Simulation summary

| Compound | Symmetry | Functional | Remark | Bulk modulus B [GPa] | lab value |
|---|---|---|---|---|---|
| B2 OsAl | - | DFT (PBEsol) | - | 256 | - |
| trigonal Al₃P₂N | P3m1, trigonal | PET-OMAD-S (machine-learned potential) | - | 99 | - |
| TaTi2C2N | P-3m1 | PET-OMat-S (machine-learned potential) | - | 265 | - |
| cubic ScAuSi | F-43m, cubic | PET-OMAD-S (machine-learned potential) | - | 123 | - |
| alpha-quartz beryllium fluoride | P3₁21, trigonal | PET-OMAD-S (machine-learned potential) | - | 19 | BeF2 (amorphous): bulk modulus 19 GPa (adiabatic) |
| cubic NaLi₂P | Fm-3m, cubic | DFT (r2SCAN) | - | 41 | - |
| trigonal Ir₂RhAg | P3m1, trigonal | PET-OMat-S (machine-learned potential) | - | 211 | - |
| cubic yttrium hexaboride (YB₆) | Pm-3m, cubic | DFT (PBEsol) | - | 178 | bulk modulus 165.9 GPa (cubic CaB6-type, 300 K, synchrotron X-ray diffraction in diamond anvil cell) |
| epsilon-cobalt monosilicide | - | DFT (PBEsol) | - | 241 | bulk modulus 207 GPa |
| half-Heusler lithium zinc arsenide | F-43m, cubic | DFT (PBEsol) | - | 60 | - |
| trigonal TaTiC | P3m1, trigonal | PET-OMAD-S (machine-learned potential) | doubtful: the cell is unstable against strain in DFT | 180 | - |
| rhombohedral copper indium sulfide (CuInS₂) | R-3m, rhombohedral | DFT (PBE) | - | 58 | CuInS2 (I-42d): bulk modulus 75 GPa |